LiAgC$_{2}$ (P$\bar{6}$m2, no. 187) / PBEsol+D3(BJ) / bulk modulus K 51 GPa
CsBiF4 (C2) / SCAN+rVV10 (remark: doubtful) / reciprocal of the direction-averaged inverse hole effective mass 2.422 m_e
Lu$_{4}$P$_{3}$Bi (Pm$\bar{3}$m, no. 221) / vdW-DF2 / v$_{L}$ (polycrystal) 4.143 km s⁻¹ / v$_{t}$ (polycrystal) 2.516 km s⁻¹ / Debye temperature from elastic wave velocities 282.2 K
C$_{2}$H$_{4}$O$_{2}$SSe (Pc, no. 7), under uniaxial strain of -3% in the [010] direction / rVV10 / volume per atom 11 Å³/atom [lab value: unstrained C2H4O2SSe (Pc): volume 11.87 Å³/atom (173 K, diffraction)]
NiPd4In (Cmmm), at 1.5 GPa / HISS (remark: doubtful: it relaxed to a cell whose proportions differ from the given one's by over 8%) / total magnetic moment per atom 0.2 μB/atom
Sr$_{3}$SnS (Pm$\bar{3}$m, no. 221) / GAM / volume per atom 38 Å³/atom
monoclinic NbTe$_{2}$ (C2/m, no. 12), +4.5% biaxial (010) strain at constant perpendicular cell length / WC / near-Fermi-level density of states (DOS, window half-width ≈ 0.2 eV) 0.496 states/eV per atom
Ag$_{3}$PS$_{4}$ (Pmn2$_{1}$, no. 31), under uniaxial strain of -3.6% in the [010] direction / r²SCAN / distance from S to its farthest first-shell neighbor 2.064 Å / ⟨ε$_{⊥}$⟩ 2.024 %